Calculated properties

Within r2SCAN+U, vanadium pentoxide (F-43m) is found to have a heat of formation of -2.02 eV/atom. Experimentally, V2O5 (Pmmn) has a formation enthalpy of -1551 kJ/mol (powder, 298 K, standard enthalpy quoted from the CRC Handbook).
Cs3V2O5F4 (P1) was studied in r²SCAN, where its heat of formation equals -2.69 eV/atom.